DFT results

rigid-ion Morse (force field) gives trigonal Ti2ZrBa3O9 [P-3m1] an atomic volume of 13.4 Å³/atom. EAM (force field) gives orthorhombic Ni5Zr [Cmmm] an atomic volume of 12.0 Å³/atom. r2SCAN meta-GGA predicts that orthorhombic WMoTi2Ge4Si4 [C222] has an atomic volume of 14.6 Å³/atom. DFT-LDA predicts that orthorhombic GaAlSrS4 [I222] has an atomic volume of 22.0 Å³/atom. DFT (PBEsol) predicts that tetragonal AlLuY2O [P4/mmm] (at 15 GPa) has an atomic volume of 17.6 Å³/atom. HSEsol predicts that tetragonal Ni5SiAs [P4/mmm] has an atomic volume of 11.2 Å³/atom. DFT (PBEsol) predicts that tetragonal lanthanum vanadate [I4_1/a] (started as C2/c) has an atomic volume of 13.2 Å³/atom. Experimentally, LaVO4 (P21/c) has a volume of 13.90 Å³/atom (293 K, diffraction). PET-OMat-S (machine-learned potential) predicts that orthorhombic AlGa3P2N2 [Pmm2] has an atomic volume of 15.7 Å³/atom.